DFT results

Calculations on Sn18MgS41 (P1) with r²SCAN+rVV10 yield a V/N of 24.2 Å3/atom.
With r2SCAN, we obtain for K3CaY3Te7 (P3m1) a V/N of 35.6 Å3/atom.
Calculations on Co2BaGeO6 (C2/m) with r²SCAN+U yield a V/N of 13.0 Å3/atom.
Calculations on MoSnBaO6 (P-1) with r2SCAN yield a V/N of 15.2 Å3/atom.
With r2SCAN, we obtain for SbBSeS3 (P21/c) a V/N of 25.6 Å3/atom.
Calculations on AlZnAgO3 (P3) with r2SCAN yield a V/N of 11.2 Å3/atom.
With r²SCAN+rVV10, we obtain for Ta4P (Cmcm) (spin-unpolarized) a V/N of 16.7 Å3/atom.
Calculations on NiTl2GeO5 (P1) with r²SCAN+U yield a V/N of 14.3 Å3/atom.
With r2SCAN, we obtain for CaSrSi2F12 (P-42m) a V/N of 11.9 Å3/atom.
With r2SCAN, we obtain for ZrInN (P4/nmm) a V/N of 18.5 Å3/atom.
With r2SCAN, we obtain for Zr6Si (C2/m) a V/N of 21.7 Å3/atom.
With r2SCAN, we obtain for Mo3TiB8 (R3m) a V/N of 8.9 Å3/atom.
Calculations on TiZr9Sc2B24 (P6/mmm) with r2SCAN yield a V/N of 10.1 Å3/atom.
Calculations on Mo2YN3 (P-3) with r2SCAN yield a V/N of 12.2 Å3/atom.
Calculations on TiCr2N2 (C2/m) with r2SCAN yield a V/N of 10.3 Å3/atom.
With r2SCAN, we obtain for AlLaO3 (P-1) a V/N of 15.2 Å3/atom. In experiments on AlLaO3 (Pm-3m), the volume is 11.11 Å³/atom (diffraction).
With r²SCAN+rVV10, we obtain for ErH6B (P21/m) a V/N of 7.9 Å3/atom.
Calculations on RhFe3NbHf (R3m) with r2SCAN yield a V/N of 14.6 Å3/atom.
With r2SCAN, we obtain for CoErGe (P4/nmm) a V/N of 18.0 Å3/atom.
Calculations on Al6Pd3Fe2Li (P-3m1) with LDA yield a V/N of 12.6 Å3/atom.
Calculations on ScInSb2 (P1) with r²SCAN+rVV10 yield a V/N of 29.6 Å3/atom.
With r2SCAN, we obtain for PtCo2V (I-4m2) a V/N of 12.4 Å3/atom.
With HSE06, we obtain for MgV5O12 (P1) a V/N of 13.5 Å3/atom.
With r2SCAN, we obtain for TaMg4N4 (R-3m) a V/N of 13.2 Å3/atom.
With r²SCAN+rVV10, we obtain for SrC3 (C2/m) a V/N of 13.3 Å3/atom.
With r²SCAN+rVV10, we obtain for Ir2SiO7 (P2221) a V/N of 11.2 Å3/atom.
Calculations on Sn2ZnSb2 (C2) with HSE06+D3 yield a V/N of 30.8 Å3/atom.
Calculations on CoTh (I41/amd) with r2SCAN yield a V/N of 20.4 Å3/atom. In the lab, CoTh (Cmcm) shows a volume of 21.16 Å³/atom (diffraction).
With r2SCAN, we obtain for Cu3IrO5 (P21) a V/N of 10.2 Å3/atom.
With r²SCAN+rVV10, we obtain for RhAs4 (P21/c) a V/N of 18.9 Å3/atom.
With r2SCAN, we obtain for TaHf2MnN5 (P1) a V/N of 12.7 Å3/atom.
With r2SCAN, we obtain for Pd18Co2La3Si6 (Immm) a V/N of 16.1 Å3/atom.